Simulation summary

defect pyrochlore AgSbO<sub>3</sub> | DFT-r2SCAN | calculated least direct gap: 0.95 eV | calculated band gap with spin-orbit coupling: 0.82 eV [expt.: band gap = 2.3 eV (powder, spectroscopic ellipsometry), optical gap = 2.3 eV (at room temperature, by spectroscopic ellipsometry, on a polished pressed pellet)]
Cu2HgSnTe4 [I-42m] | HSE06 + spin-orbit coupling | undoped carriers of each sign (300 K): 1.2e+17 per cm³ | undoped carriers of each sign (600 K): 2.4e+18 per cm³ | undoped carriers of each sign (900 K): 9e+18 per cm³
CsYCdSe<sub>3</sub> [Cmcm], electrons | r²SCAN + spin-orbit coupling | Seebeck coefficient at 300 K (doping 1e+18 per cm³): -498 μV/K | Seebeck coefficient at 300 K (doping 1e+19 per cm³): -303 μV/K | Seebeck coefficient at 300 K (doping 1e+20 per cm³): -131 μV/K | Seebeck coefficient at 300 K (doping 1e+21 per cm³): -54 μV/K
quadruple perovskite DyCu3Fe4O12 [Im-3] | r²SCAN+U (remark: without LO-TO splitting) | top optical phonon: 610 cm⁻¹
Ba<sub>4</sub>OI<sub>6</sub> [P6<sub>3</sub>mc] | r²SCAN+rVV10 and r²SCAN | elastic constant (C11): 44.5 GPa | elastic constant (C12): 18.9 GPa | elastic constant (C13): 17.8 GPa | elastic constant (C33): 36.6 GPa | elastic constant (C44): 10.7 GPa
BaLaAgSeS2 [Cmcm], electrons | HSE06 + spin-orbit coupling | Seebeck coefficient at 300 K (doping 1e+18 per cm³): -475 μV/K | Seebeck coefficient at 300 K (doping 1e+19 per cm³): -279 μV/K | Seebeck coefficient at 300 K (doping 1e+20 per cm³): -109 μV/K | Seebeck coefficient at 300 K (doping 1e+21 per cm³): -27 μV/K
Sr<sub>3</sub>GaN<sub>3</sub> [P6<sub>3</sub>/m] | DFT-r2SCAN | highest mode slope: 7.2 cm-1/GPa | highest mode Gruneisen parameter: 0.82 | least Gruneisen parameter of modes from 50 cm-1: 0.0 | bulk modulus: 67 GPa
MgV<sub>4</sub>O<sub>8</sub> [C2] | DFT-HSE06 | electronic permittivity: 4.70 | refractive index: 2.17 | birefringence: 0.101 | reflectance below the gap: 0.136 | electronic polarisability: 19.2 Å³ per formula unit